| formula | space group | system | experiment | functional | remark | result |
|---|---|---|---|---|---|---|
| cation-ordered wurtzite Zn3WN4 | - | - | band gap = 4.0 eV (powder, diffuse reflectance) | EV93 | - | calculated widest gap near the Fermi level 2.887 eV; calculated gap between filled and empty levels 2.887 eV |
| monoclinic InGa5PAs5 | No. 6 | neutral F interstitial defect, 24 atoms per supercell | - | GGA-PBEsol | - | calculated widest gap near the Fermi level 0.423 eV; calculated gap between filled and empty levels 0.000 eV |
| Sr2Bi2O5 | P21/c | - | - | HSE | - | calculated widest gap near the Fermi level 3.094 eV; calculated gap between filled and empty levels 3.094 eV |
| LaYTl2S4 | P2/m | Se substituting for S (next to 2 La, 3 Tl and 1 Y), 1 in 16 | - | PBEsol0 | - | calculated widest gap near the Fermi level 2.748 eV; calculated gap between filled and empty levels 2.748 eV |
| monoclinic CdBiS2Cl | No. 12 | neutral missing Bi atom, 30 atoms per supercell | - | HSE | - | calculated widest gap near the Fermi level 1.284 eV; calculated gap between filled and empty levels 0.000 eV; net spin moment of the cell 3 μB; largest spin moment on one atom 0.839 μB |
| rhombohedral InGa6P5As2 | No. 160 | - | - | r²SCAN | - | calculated widest gap near the Fermi level 0.866 eV; calculated gap between filled and empty levels 0.866 eV |
| alpha-germanium(II) selenide | No. 62 | Rh atom occupying a Ge lattice site, on 1 of 16 sublattice sites | undoped GeSe (Pnma): band gap = 1.08 eV (indirect) | HSE | doubtful | calculated widest gap near the Fermi level 0.728 eV |
| cubic Cs2LuAgCl6 | No. 225 | neutral Cs antisite on the Ag site, 40 atoms per supercell | - | HSE | - | calculated widest gap near the Fermi level 5.247 eV; calculated gap between filled and empty levels 5.247 eV |
| rhombohedral LaTlSe2 | No. 166 | neutral Se antisite on the Tl site, 28 atoms per supercell | - | DFT-LDA | - | calculated widest gap near the Fermi level 1.044 eV; calculated gap between filled and empty levels 0.241 eV |
| BN | F-43m | Cd substituting for B, 1 in 27 | undoped BN (zincblende, F-43m): band gap = 6.4 eV (300 K, indirect) | rSCAN | - | calculated widest gap near the Fermi level 3.848 eV; calculated gap between filled and empty levels 0.000 eV |
| In5GaSb6 | Pmm2 | P substituting for Sb (site 3 of 4), 1 in 12 | - | r2SCANh+SOC | - | calculated widest gap near the Fermi level 0.297 eV; calculated gap between filled and empty levels 0.297 eV |
| orthorhombic GaAl5Sb6 | No. 25 | neutral Ga antisite on the Sb site (site 1 of 4), 48 atoms per supercell | - | r²SCAN | - | calculated widest gap near the Fermi level 1.009 eV; calculated gap between filled and empty levels 0.000 eV |
| monoclinic B5P2AsSb2 | No. 5 | - | - | B3PW91 | - | calculated widest gap near the Fermi level 2.155 eV; calculated gap between filled and empty levels 2.155 eV |
| tetragonal Rb3PdF5 | No. 127 | Cl atom occupying a F lattice site (next to 4 Rb), on 1 of 20 sublattice sites | - | r2SCAN+D3(BJ)-ATM | - | calculated widest gap near the Fermi level 2.751 eV; calculated gap between filled and empty levels 2.751 eV |
| quadruple perovskite CaCu3Mn4O12 | - | Sb atom occupying a Mn lattice site, on 1 of 8 sublattice sites | - | HSE | doubtful | calculated widest gap near the Fermi level 0.969 eV; calculated gap between filled and empty levels 0.000 eV; net spin moment of the cell 16 μB; largest spin moment on one atom 3.169 μB |
| orthorhombic silicon(IV) sulfide | No. 72 | I atom occupying a S lattice site, on 1 of 24 sublattice sites | - | DD-r2SCANH | - | calculated widest gap near the Fermi level 2.545 eV; calculated gap between filled and empty levels 1.832 eV; net spin moment of the cell 1 μB; largest spin moment on one atom 0.157 μB |